Calculations on triclinic C14H14N4O6 (P-1) (-1.5% uniaxial strain along [100]) with r²SCAN+D3(BJ) yield a volume per atom of 8.6 Å3/atom. As measured, unstrained C14H14N4O6 (P-1) has a volume of 8.87 Å³/atom (100 K, diffraction).
Calculations on orthorhombic AsBa4Mg4O2P3 (Amm2) with HSE06 yield a volume per atom of 22.6 Å3/atom.
Calculations on tetragonal CoFeNd2O6 (P4/mmm) (at 15 GPa) with PET-OMat-S (machine-learned potential) yield a volume per atom of 10.3 Å3/atom.
With SevenNet-0 (machine-learned potential), we obtain for monoclinic Ag2S3SeSnSr (P2) a volume per atom of 25.5 Å3/atom.
Calculations on brookite TiO2 (Pbca) (-0.75% biaxial strain in the (001) plane) with Buckingham (force field) yield a volume per atom of 10.5 Å3/atom. Measurements on unstrained TiO2 (Pbca) find a volume of 10.72 Å³/atom (diffraction).
With GAM, we obtain for orthorhombic As2B2NSb (Imm2) a volume per atom of 16.3 Å3/atom.
Calculations on CSe (Pnma) (at 1 GPa) with rev-vdW-DF2 yield a volume per atom of 22.2 Å3/atom.
Calculations on LaRuOsSi2 (I-4m2) with r²SCAN yield a volume per atom of 17.9 Å3/atom.
Calculations on orthorhombic CuS2Sb (Pnma) (at 3 GPa) with r²SCAN yield a volume per atom of 19.9 Å3/atom. In experiments on CuS2Sb (Pnma) at ambient pressure, the volume is 20.70 Å³/atom (diffraction).
With rev-vdW-DF2, we obtain for rhombohedral CdTe (R-3m) a volume per atom of 32.6 Å3/atom. Measurements on CdTe (F-43m) find a volume of 34.01 Å³/atom (diffraction).
Calculations on hexagonal Ag3Cd (P63/mmc) (+0.75% biaxial strain in the (0001) plane) with PBEsol yield a volume per atom of 17.4 Å3/atom.
With PBEsol, we obtain for rhombohedral ordered Sc0.4In0.2Ga0.4N (R3m) (at 3 GPa) a volume per atom of 10.6 Å3/atom.